| crystal | space group | case | functional | remark | result | experimental value |
|---|---|---|---|---|---|---|
| Al2InP2As | P3m1 | - | PBEsol | - | formation energy -0.38 eV atom⁻¹ | - |
| Zr2TiN3 | I4/mmm | on the lattice of HfZr2N3 | r2SCAN | - | bulk resistivity × MFP, c direction 19.87 10⁻¹⁶ Ω m² | - |
| LiO3Br | R3m | - | PBE+D3 | - | formation energy -0.52 eV atom⁻¹ | LiO3Br (phase not stated): formation enthalpy = -356.4 kJ/mol (single crystal, 298 K) |
| hexagonal close-packed yttrium | - | at 1 GPa | PET-OMAD-S (machine-learned potential) | - | elastic tensor component C44 21.56 GPa; Poisson's ratio (Hill) 0.263; polycrystalline longitudinal elastic wave velocity vl 3.728 km/s; S-wave velocity of the polycrystalline material 2.115 km/s; Debye temperature (elastic) 224.1 K | Y (P63/mmc) at ambient pressure: C44 = 24.31 GPa, Poisson's ratio = 0.243 (polycrystal, 295 K); Y (hexagonal, P63/mmc) at ambient pressure: Debye temperature = 256 K (low-temperature value); Y (α, P63/mmc) at ambient pressure: longitudinal speed of sound = 4280 m/s, transverse speed of sound = 2420 m/s |
| Pt2Al3 | P-3m1 | - | LDA | - | density of states within about 0.2 eV of the Fermi energy 0.173 states/eV per atom | - |
| LiKS | P4/nmm | - | PBEsol | - | lowest optical phonon frequency at Γ (imaginary shown as negative) 110.8 cm-1; mean phonon thermal conductivity κph at a temperature of 300 K 3.222 W/(m·K); κL perpendicular to c at 300 K 3.726 W/(m·K); lattice thermal conductivity in the c direction at 300 K 2.214 W/(m·K); isotropic average of the lattice thermal conductivity tensor at 300 K in the absence of isotopic disorder 3.271 W/(m·K) | - |
| zinc-blende AlP | F-43m | - | optB86b-vdW | without LO-TO splitting | highest optical phonon frequency at Γ 432 cm-1 | zone-centre TO phonon = 439 cm⁻¹ (sphalerite, 298 K) |
| Cs2NaBiCl6 | Fm-3m | - | PET-OMat-S+D3(BJ) (machine-learned potential) | - | cell volume per atom 32.1 Å3/atom | volume = 31.87 Å³/atom (298 K, diffraction) |